Simulation summary

Co₉NdSi₄ (No. 140) by DFT-r2SCAN (remark: 4f moments left out) -> largest atomic moment 1.65 μB, magnetisation 0.69 T, size of the spin polarisation at Fermi level 47 %, lead of parallel spins over the best other order 20 meV per magnetic atom; vs measured: saturation moment per atom 0.251 μB (2 K, magnetisation at 6 T)
Pt₂Re₂N (No. 194) by DFT-r2SCAN -> density 19.89 g/cm³, energy above competing phases 228 meV/atom, cohesive energy 6.19 eV/atom, states at Fermi level 0.67 per eV per atom
RuSc₃Br₄ (No. 62) by r2SCAN+rVV10 -> density 4.49 g/cm³, energy above competing phases 44 meV/atom, cohesive energy 4.62 eV/atom, states at Fermi level 0.22 per eV per atom
Na₇O₆P (No. 198) by DFT-PBEsol -> volume 13.4 Å³/atom
ordered BeTe₀.₈Se₀.₂ (No. 82) by HSEsol -> net moment 0.00 μB/atom
AlRu₂Fe₂Ti₂SiH (No. 47) by DFT-r2SCAN (remark: the magnetic order is undecided) -> net moment 0.00 μB/atom
GaCsSe₃ (No. 14) by r2SCAN+rVV10 -> shear modulus 7 GPa, Young's modulus 19 GPa
Zn₄O₁₃Se₃ (No. 219) by DFT-HSE06 -> energy of formation -1.02 eV/atom
Ca7Ta16TeO48 (Cm), (10-1) surface by DFT-r2SCAN -> surface energy 1.19 J/m2
SnCdLi₂S₄ (No. 4) by r2SCAN+rVV10 -> theoretical least direct gap 2.50 eV; vs measured: SnCdLi2S4 (orthorhombic, Pmn21): band gap 3.26 eV
TlGd4Al3Ta2O16 (Cc) by r2SCAN+rVV10 -> density 8.20 g/cm³, energy above competing phases 25 meV/atom, cohesive energy 6.97 eV/atom
V₂PaSi₂C (No. 139), (001) slab by DFT-r2SCAN -> surface energy 1.88 J/m2
2H-AuAlO2 (P63/mmc) by DFT-HSE06 -> theoretical least direct gap 2.64 eV, theoretical band gap with spin-orbit coupling 1.71 eV
Ba₈As₂Se₅ (No. 139) by r2SCAN+rVV10 -> theoretical band gap 0.00 eV
BiTeS (No. 12) by r2SCAN+rVV10 -> energy of formation -0.28 eV/atom
YNaCs₂I₆ (No. 14) by DFT-r2SCAN -> bulk modulus 14 GPa